{"formula": "Co2NiIrGa4", "sg": "R-3m", "xc": "r²SCAN", "formation enthalpy [eV/atom]": -0.31}
{"formula": "PrSc(BO3)2", "sg": "R-3", "xc": "r²SCAN", "formation enthalpy [eV/atom]": -3.26}
{"formula": "Th5AsS4", "sg": "Immm", "xc": "r²SCAN", "formation enthalpy [eV/atom]": -1.95}
{"formula": "Na4CuPoO6", "sg": "C2/c", "xc": "r²SCAN", "formation enthalpy [eV/atom]": -1.39}
{"formula": "KLi2Sc3S6", "sg": "C2/m", "xc": "r²SCAN", "formation enthalpy [eV/atom]": -1.97}
{"formula": "Mg2NiF6", "sg": "P4_2/mnm", "xc": "r2SCAN+U", "formation enthalpy [eV/atom]": -3.33}
{"formula": "C11H17N3O4S", "sg": "P-1", "xc": "r2SCAN+rVV10", "formation enthalpy [eV/atom]": -0.25}
{"formula": "Y4Ga2O", "sg": "P2_1/m", "xc": "r²SCAN", "formation enthalpy [eV/atom]": -1.33}
{"formula": "MgZr4Te8", "sg": "C2/m", "xc": "r2SCAN+rVV10", "formation enthalpy [eV/atom]": -1.06}
{"formula": "Nb6RuPd", "sg": "I4/mmm", "xc": "r²SCAN", "formation enthalpy [eV/atom]": -0.14}
{"formula": "Rb2Pu2SnSe6", "sg": "C2/m", "xc": "r2SCAN+rVV10", "formation enthalpy [eV/atom]": -1.40}
{"formula": "FrMoBr6", "sg": "C2/c", "xc": "r2SCAN+U+rVV10", "formation enthalpy [eV/atom]": -0.90}
{"formula": "NdFeSi", "sg": "P4/nmm", "xc": "r²SCAN", "formation enthalpy [eV/atom]": -0.49}
{"formula": "K3FeO2", "sg": "P41212", "xc": "r²SCAN", "formation enthalpy [eV/atom]": -1.24}
{"formula": "CaSc2Pd4Ge4", "sg": "Immm", "xc": "r²SCAN", "formation enthalpy [eV/atom]": -0.89}
{"formula": "Tb3Ga5", "sg": "Pnma", "xc": "r²SCAN", "formation enthalpy [eV/atom]": -0.75}
{"formula": "Rb4CdBr6", "sg": "R-3c", "measured": "formation enthalpy -1920 kJ/mol, or -1.81 eV per atom (by solution calorimetry)", "xc": "r2SCAN+rVV10", "formation enthalpy [eV/atom]": -1.76}
{"formula": "YbMn2Sb2", "sg": "P-3m1", "xc": "r2SCAN+rVV10", "formation enthalpy [eV/atom]": -0.61}
{"formula": "Sr2CuRh3O8", "sg": "Cm", "xc": "r2SCAN+U", "formation enthalpy [eV/atom]": -1.58}
{"formula": "Np2N3", "sg": "Ia-3", "xc": "r²SCAN", "formation enthalpy [eV/atom]": -1.55}
{"formula": "Hf2CoPt", "sg": "Cmcm", "xc": "r²SCAN", "formation enthalpy [eV/atom]": -0.77}
{"formula": "Ca3Cu2O4Br2", "sg": "I4/mmm", "xc": "r2SCAN+U+rVV10", "formation enthalpy [eV/atom]": -2.16}
{"formula": "C12H16Cl2N2Si", "sg": "P-1", "xc": "r2SCAN+rVV10", "formation enthalpy [eV/atom]": -0.18}
{"formula": "Rb3Sr2RuO6", "sg": "C2/m", "xc": "r²SCAN", "formation enthalpy [eV/atom]": -1.94}